First-principles data

Co2FeAl intermetallic (space group Fm-3m, no. 225), (1 1 0) face, 4.0 Å thin film
functional: DFT-PBEsol
avg. NN distance rNN: 2.341 Å
film thickness t from the outermost nuclear positions: 2.330 Å
separation of the closest pair of atoms: 2.300 Å

Rb4PdPtC4 (rubidium palladium platinum carbide) (space group C2/m, no. 12)
functional: DFT-PBE
average volume per atom: 27.5 Å3/atom

TiTaRu2 (space group P4/mmm), (110) surface, 8.8 Å film
functional: DFT-PBEsol
E_vac − EF: 4.66 eV

Hf3CN2 (space group Immm, no. 71)
functional: DFT-PBEsol
density of states within about 0.2 eV of the Fermi energy: 0.257 states/eV per atom

LuB2C2 (space group P4/mbm)
functional: DFT-r2SCAN
average volume per atom: 9.7 Å3/atom
experiment: volume = 9.76 Å³/atom (diffraction)

NaLaZn2Cd2P4 (space group Pm, no. 6)
functional: DFT-PBEsol
harmonic average of the effective mass of holes over crystal directions: 0.273 m0
ΔE_mix vs. P2/m NaLaCd4P4 and P2/m NaLaZn4P4: 36.54 meV/atom

InB2N3 (space group Cmc21, no. 36)
functional: PET-MAD-S 1.6 (machine-learned potential)
bulk elastic modulus: 317 GPa

1T-CoTe2, nanosheet, 3-layer-thick film
functional: DFT (LDA)
density of states within about 0.2 eV of the Fermi energy: 0.582 states/eV per atom

NaH6Al3Se2O14 (space group R-3m, no. 166), neutral vacancy on the oxygen sublattice (2-fold site), supercell size: 26 atoms
functional: DFT-PBEsol
maximum displacement of a host atom from its unrelaxed position: 0.282 Å

In2GaAs3 (indium gallium arsenide) (space group P3m1, no. 156), (11-20) face, 8.4 Å thin film
functional: DFT-PBEsol
E_vac − E_CBM: 4.00 eV

delta′-NbN (space group P63/mmc), (10-10) surface, 5.2 Å film
functional: DFT (LDA)
density of states within about 0.2 eV of the Fermi energy: 0.762 states/eV per atom

NbW2Mo intermetallic (space group Cmm2, no. 35), (0 1 0) face, 9.0 Å thin film
functional: DFT-PBEsol
E_vac − EF: 4.70 eV